* NiAs-type chromium monotelluride (space group P6_3/mmc), (10-10) surface, 3.6 Å film: PBEsol work function 4.6 eV
* rock-salt lead selenide: PBEsol volume 28 Å³ per atom; vs lab value: volume = 28.45 Å³/atom (120 K, diffraction)
* GaAlSc2InYN6 (space group C2): PBEsol (remark: doubtful: it includes the strain energy of another functional's geometry) energy of mixing from YInSc2Al2N6 and YInSc2Ga2N6 in the C2 structure -2.074 meV/atom
* Ti2SiGe (space group C2/m), (100) surface, 8.7 Å film: LDA (remark: doubtful: it includes the strain energy of another functional's geometry) surface energy 1.4 J/m²
* ZrNbF6 (space group Fm-3m), neutral Nb vacancy, 32-atom cell: PBE (remark: doubtful) density of states within about 0.4 eV of the Fermi level 0.665 states/eV per atom
* MoTa3 (space group Fm-3m): PBE volume 18 Å³ per atom
* Mo2SSe3 (space group P3m1), Bi_Mo center (next to 6 Se), 1 in 8: SevenNet-l3i5+D3(BJ) (machine-learned potential) substitution energy 3.9 eV
* GeBiSbSe4, atomically thin sheet: PBE mean distance to the nearest neighbour 2.842 Å, height between the outermost atoms 10.26 Å, lattice constant a 4.090 Å, mean distance from Se to its 3 nearest neighbours 2.844 Å
* In4Te2SeS, atomically thin sheet: PBE+D3(BJ) (remark: doubtful: it includes the strain energy of another functional's geometry) formation energy -0.3 eV per atom
* InTaScC (space group P-6m2), v_Sc^0 center, 32-atom cell: PBEsol mean outward shift of the defect site's first shell of neighbours 0.085 Å, largest shift of a host atom 0.088 Å
* Hf8Zr4Al3Ga (space group Fmm2): r2SCAN formation energy -0.2 eV per atom
* GeSiN2O (space group Cm), neutral N vacancy (next to 2 Ge and 1 Si), 30-atom cell: HSE06@PBE computed widest gap near the Fermi level 1.931 eV, computed gap between filled and empty levels 1.108 eV, net spin moment of the cell 1 μB, largest spin moment on one atom 0.119 μB
* Ga3PdLa (space group I-4m2), v_Ga^0 center (5-fold site), 25-atom cell, from the pure elements: MACE-MPA-0 (machine-learned potential) formation energy 1.0 eV
* Cs2PbGeI2Br4 (space group I4/mmm): PBEsol density 4.771 g/cm³, mean distance to the nearest neighbour 3.048 Å, lattice constant a 8.027 Å, lattice constant c 12.09 Å, mean distance from I to its 2 nearest neighbours 3.023 Å, mean distance from Br to its 2 nearest neighbours 2.838 Å
* WSeTe (space group P6_3mc), As_Te center, 1 in 8: PBE+D3(BJ) lattice constant a 3.381 Å, lattice constant c 13.06 Å, mean distance from the doped site to its 3 nearest neighbours 2.556 Å, change in volume per atom -1.703 %
* CoMo2S4 (space group C2/m), (100) surface, 11.3 Å film: LDA density of states within about 0.2 eV of the Fermi level 0.627 states/eV per atom
* AuGaAl (space group I-4m2), In substituting for Ga, under +4.5% of biaxial strain in the (001) plane, 1 in 8: SCAN (remark: doubtful: it includes the strain energy of another functional's geometry) substitution energy 0.1 eV
* WNbS3Te (space group P3m1), I_Te center, under +0.8% of biaxial strain in the (0001) plane (on the ordered crystal's own axes), 1 in 4: LDA (remark: doubtful: it includes the strain energy of another functional's geometry) substitution energy -0.2 eV
* In6Se3Te2S (space group Cm), sheet, 1 layer: revPBE+D3(BJ) (remark: doubtful) electron affinity 4.1 eV
* Al3PSbAs (space group Cm): r2SCAN formation energy -0.5 eV per atom
* Hg2GeO4 (space group Fddd), atomically thin sheet, 2 layers: HSE06@PBE ionization energy 8.0 eV
* clinopyroxene MgGeO3 (space group C2/c), (001) surface, 5.1 Å film: PBE mean distance to the nearest neighbour 1.800 Å, distance between the film's outermost nuclei 4.420 Å, shortest distance between two atoms 1.694 Å
* rutile magnesium fluoride (space group P4_2/mnm), (001) surface, 4.6 Å film: PBE computed smallest direct gap 5.614 eV; vs lab value: bulk MgF2 (P42/mnm): band gap = 12.0 eV
* CoCuSn2 (space group P-3m1), (10-10) surface, 13.8 Å film: RPBE density of states within about 0.2 eV of the Fermi level 0.691 states/eV per atom
* Ge2STe (space group Cm): PBEsol lattice constant a 7.202 Å, lattice constant b 3.971 Å, lattice constant c 6.838 Å
* Ga3Al3As4Sb2 (space group Cm), (010) surface, 6.3 Å film: r2SCAN mean distance to the nearest neighbour 2.484 Å, distance between the film's outermost nuclei 4.562 Å, shortest distance between two atoms 2.444 Å
* Ga4Se3S, atomically thin sheet: PBE (remark: doubtful) ionization energy 5.9 eV
* InSbSeTe2 (space group R3m), sheet, 1 layer: LDA cleavage energy 0.3 J/m²
* InN (space group F-43m): PBEsol+D3 (remark: doubtful) shear modulus (Hill average) 44.25 GPa, Young's modulus (Hill average) 119.1 GPa, elastic constant C11 159.7 GPa, elastic constant C12 112.9 GPa, elastic constant C44 67.64 GPa, Poisson's ratio (Hill average) 0.345
* delta-hafnium nitride, (001) surface, 6.8 Å film: PBE density of states within about 0.2 eV of the Fermi level 0.341 states/eV per atom
* Ir2P, (111) film, about 10 Å thick, with Ru for the outermost Ir: PBE work function 4.6 eV
* NbTiZrN3 (space group Imm2), (010) surface, 4.4 Å film: WC (remark: doubtful: it includes the strain energy of another functional's geometry) surface energy 1.6 J/m²